{"formula": "Ta4CoSi", "sg": "I422", "case": "-0.8% uniaxial strain along [110]", "xc": "GGA-PBEsol", "remark": "without LO-TO splitting", "highest optical phonon frequency at Γ [cm^-1]": 436}
{"formula": "alpha-Si3N4", "sg": "P31c", "case": "+2.25% shear strain between [0001] and [11-20]", "xc": "r²SCAN", "remark": "without LO-TO splitting", "highest optical phonon frequency at Γ [cm^-1]": 1038, "observed": "unstrained Si3N4 (P31c): highest zone-centre phonon = 1034 cm⁻¹ (powder, Raman spectroscopy at room temperature)"}
{"formula": "YScGa₂N₄ (yttrium scandium gallium nitride)", "sg": "P4mm", "xc": "r2SCAN+D3(BJ)-ATM", "remark": "without LO-TO splitting", "highest optical phonon frequency at Γ [cm^-1]": 800}
{"formula": "InB₄N₃P₂", "sg": "Cm", "xc": "GGA-PBEsol", "remark": "without LO-TO splitting", "highest optical phonon frequency at Γ [cm^-1]": 1198}
{"formula": "CdHg₄Se₂Te₃", "sg": "Imm2", "xc": "Stillinger-Weber (force field)", "remark": "without LO-TO splitting", "highest optical phonon frequency at Γ [cm^-1]": 229}
{"formula": "Mg₂SeTe", "sg": "R3m", "case": "-2.4% equibiaxial strain in (0001)", "xc": "PET-OMat-S (machine-learned potential)", "remark": "without LO-TO splitting", "highest optical phonon frequency at Γ [cm^-1]": 296}
{"formula": "Al₂In₃N₄As", "sg": "R3m", "case": "-1% equibiaxial strain in (10-10)", "xc": "PET-OMat-S (machine-learned potential)", "remark": "without LO-TO splitting", "highest optical phonon frequency at Γ [cm^-1]": 734}
{"formula": "Y2Ni2Te", "sg": "P-6m2", "case": "-1% biaxial strain in the (0001) plane", "xc": "GGA-PBEsol", "remark": "without LO-TO splitting", "highest optical phonon frequency at Γ [cm^-1]": 276}
{"formula": "Sc-Ag-Cd compound ScAgCd₂", "sg": "Fm-3m", "case": "+1.6% equibiaxial strain in (111)", "xc": "HSE", "remark": "without LO-TO splitting", "highest optical phonon frequency at Γ [cm^-1]": 207}
{"formula": "Zr-Ta-Ag compound ZrTaAg", "sg": "P4/nmm", "xc": "PET-OMAD-S (machine-learned potential)", "remark": "without LO-TO splitting", "highest optical phonon frequency at Γ [cm^-1]": 184}
{"formula": "uzonite (As₄S₅)", "case": "at 2 GPa", "xc": "HSE06+D3(BJ)", "remark": "without LO-TO splitting", "highest optical phonon frequency at Γ [cm^-1]": 409}
{"formula": "Cu₂AgAsSe₄", "sg": "Pmn2₁", "xc": "GGA-PBEsol", "remark": "without LO-TO splitting", "highest optical phonon frequency at Γ [cm^-1]": 242}
{"formula": "TiSiO4", "sg": "P2/c", "xc": "r²SCAN", "remark": "without LO-TO splitting", "highest optical phonon frequency at Γ [cm^-1]": 867}
{"formula": "RaLi₂GeSe₄", "sg": "I-42m", "case": "-1.6% equibiaxial strain in (001)", "xc": "HSE", "remark": "without LO-TO splitting", "highest optical phonon frequency at Γ [cm^-1]": 308}
{"formula": "Au₂Sr₂PAs", "sg": "P-6m2", "xc": "vdW-DF-C09", "remark": "without LO-TO splitting", "highest optical phonon frequency at Γ [cm^-1]": 209}
{"formula": "TiCu2Al3", "sg": "P4/mmm", "xc": "HSE", "remark": "without LO-TO splitting", "highest optical phonon frequency at Γ [cm^-1]": 315}
{"formula": "Pt-Ag compound PtAg₃", "sg": "Pm-3m", "case": "uniaxial ε_[001] = +2%, ε⊥ = 0", "xc": "r²SCAN", "remark": "without LO-TO splitting", "highest optical phonon frequency at Γ [cm^-1]": 169}
{"formula": "orthorhombic perovskite GaLaO₃", "xc": "r²SCAN", "remark": "without LO-TO splitting", "highest optical phonon frequency at Γ [cm^-1]": 708}
{"formula": "Ba₂AlTaO₆ (barium aluminum tantalum oxide)", "sg": "Fm-3m", "xc": "r2SCAN+D3(BJ)-ATM", "remark": "without LO-TO splitting", "highest optical phonon frequency at Γ [cm^-1]": 788}
{"formula": "Ba3GeO5", "sg": "P-43m", "xc": "BLYP", "remark": "without LO-TO splitting", "highest optical phonon frequency at Γ [cm^-1]": 677}
{"formula": "MgBeZnSe₃ (magnesium beryllium zinc selenide)", "sg": "P3m1", "case": "shear strain of +3.6% between the [1-100] and [0001] directions", "xc": "GGA-PBEsol", "remark": "without LO-TO splitting", "highest optical phonon frequency at Γ [cm^-1]": 516}
{"formula": "MoTiGe₂Si₂", "sg": "Amm2", "case": "uniaxial strain ε = +1% along [001]", "xc": "CHGNet 0.3.0 (machine-learned potential)", "remark": "without LO-TO splitting", "highest optical phonon frequency at Γ [cm^-1]": 246}
{"formula": "BaAg₂Si₂ (barium silver silicide)", "sg": "I4/mmm", "xc": "HSE", "remark": "without LO-TO splitting", "highest optical phonon frequency at Γ [cm^-1]": 377}
{"formula": "Sc₂SiAl", "sg": "Pmma", "xc": "SevenNet-0 (machine-learned potential)", "remark": "doubtful: it relaxed to a cell whose proportions differ from the given one's by over 8%; without LO-TO splitting", "highest optical phonon frequency at Γ [cm^-1]": 266}